Calculated properties

DFT-r2SCAN predicts that NbRh4Be3 [P4/mmm] has a volume of 12.1 Å³/atom.

DFT-r2SCAN predicts that intermetallic Cs₅Na₂₄ [I4̄3m, no. 217] has a volume of 48.1 Å³/atom.

DFT-HSE06 gives ordered Sc₀.₅Al₀.₅N [P3m1, no. 156] a volume of 11.2 Å³/atom.

r²SCAN+U gives the copper magnesium oxide CuMg₄O₅ [C2/m, no. 12] a volume of 9.4 Å³/atom.

DFT-r2SCAN predicts that Ge3N4 [I-43d] has a volume of 11.3 Å³/atom.

DFT-r2SCAN predicts that the zirconium nitride Zr₁₅N₁₆ [P6̄m2, no. 187] has a volume of 12.4 Å³/atom.

As measured, Ba2BiV3O11 (P21/c) has a volume of 15.39 Å³/atom (diffraction). DFT-r2SCAN predicts that the barium bismuth vanadium oxide Ba₂BiV₃O₁₁ [P2₁/c, no. 14] has a volume of 15.7 Å³/atom.

DFT-r2SCAN predicts that intermetallic Zr₂Pb [Pnma, no. 62] has a volume of 23.1 Å³/atom.

r²SCAN+rVV10 predicts that MoBi₁₂Sb₁₁Te₃₅S [P1, no. 1] has a volume of 33.5 Å³/atom.

r²SCAN+rVV10 gives the radium cadmium oxide Ra₂CdO₃ [Cmc2₁, no. 36] a volume of 20.7 Å³/atom.

DFT-r2SCAN gives the strontium hafnium oxide Sr₆HfO₈ [Fm3̄m, no. 225] a volume of 17.3 Å³/atom.

r²SCAN+U gives the nickel scandium oxide NiSc₂O₄ [P4₁22, no. 91] a volume of 11.7 Å³/atom.

DFT-r2SCAN predicts that SnSbF₅ [Cc, no. 9] has a volume of 17.0 Å³/atom.

r²SCAN+U predicts that NiBF₅ [C2/c, no. 15] has a volume of 12.0 Å³/atom.

DFT-r2SCAN gives Al8Mo11ReN24 [Amm2] a volume of 9.7 Å³/atom.

r²SCAN+rVV10 predicts that the titanium sulfide Ti₆S₇ [Imm2, no. 44] has a volume of 15.5 Å³/atom.

DFT-r2SCAN gives CaAl3 [P21/m] (no spin) a volume of 21.8 Å³/atom.

DFT-PBEsol predicts that the cesium tantalum tungsten oxide CsTaW₃O₁₂ [P2₁3, no. 198] has a volume of 16.2 Å³/atom.

DFT-r2SCAN gives Hf₂KSbS₆ [P3̄1m, no. 162] a volume of 28.4 Å³/atom.

DFT-r2SCAN predicts that intermetallic Hf₂Ru₅Ga₂ [P3m1, no. 156] has a volume of 15.0 Å³/atom.

DFT-r2SCAN predicts that PrOsSi [P4/nmm] has a volume of 21.2 Å³/atom.

r²SCAN+rVV10 gives In₃SbSe₃ [Pm, no. 6] a volume of 31.4 Å³/atom.

r²SCAN+rVV10 gives intermetallic Ni₂GaSn [P2₁, no. 4] a volume of 13.9 Å³/atom.

DFT-r2SCAN predicts that the thallium oxide TlO₂ [I4/mmm, no. 139] has a volume of 13.2 Å³/atom.